Simulation summary

Task: estimate the PBE result for a 2D slab of β-hafnium nitride iodide (3 monolayers).
Answer: ionisation energy 4.7 eV

Task: estimate the PBEsol result for aluminum niobate (010) (Pbcn) (16.9 Å slab).
Answer: ionisation energy 6.8 eV

Q: What does PBEsol give for Ga3P2As (100) (Imm2) (7.8 Å slab)?
A: The ionisation energy is 5.2 eV.

Q: What does HSE06@PBE give for the (10-10) surface plane of bromellite (beryllium oxide) (18.7 Å slab)?
A: The ionisation energy is 8.5 eV.

Task: estimate the PBE result for the (11-20) surface of Zn5S2Se2Te (R3m) (6.0 Å film).
Answer: ionisation energy 5.5 eV

Task: estimate the r2SCAN result for the (001) surface of AgO4I (I41/a) (8.8 Å film).
Answer: ionisation energy 7.4 eV

Task: estimate the LDA result for a 2D slab of 2H-tin disulfide (P-3m1) (2 monolayers).
Answer: ionisation energy 6.8 eV
In experiments on SnS2 (P-3m1), the ionisation energy is 6.44 eV (single crystal, 300 K, slight surface contamination, possible band bending, XPS).

Q: What does vdW-DF-cx give for a 2D slab of α-germanium selenide (Pnma) (thickness 1 layer)?
A: The ionisation energy is 4.6 eV.
In the lab, GeSe (orthorhombic (GeS-type, Pnma)) shows an ionisation energy of 5.47 eV (photoemission).

Q: What does optB88-vdW give for AgCuO (100) (P4322) (4.4 Å slab)?
A: The ionisation energy is 5.4 eV.

Task: estimate the HSE06@PBE result for LaAsTe (010) (Pnma) (8.3 Å slab).
Answer: ionisation energy 4.4 eV

Q: What does PBE give for LaCuNCl (11-20) (R3m) (8.0 Å slab)?
A: The ionisation energy is 3.5 eV.

Q: What does PBEsol give for a 2D slab of HfSSe?
A: The ionisation energy is 5.7 eV.

Task: estimate the PBEsol result for ordered Sn0.5Ge0.5O2 (001) (P21/c) (4.9 Å slab).
Answer: ionisation energy 7.4 eV

Q: What does PBE+D3 give for CdInAlO4 (11-20) (R3m) (6.6 Å slab)?
A: The ionisation energy is 6.2 eV.

Task: estimate the PBE+D3(BJ) result for a 2D slab of WMo2S6 (Cm) (2 monolayers) (remark: doubtful).
Answer: ionisation energy 5.4 eV

Q: What does PBE give for the (11-20) surface of CdS (P63/mmc) (11.5 Å film)?
A: The ionisation energy is 6.1 eV.
In the lab, CdS (P63mc) shows an ionisation energy of 7.26 eV (photoemission).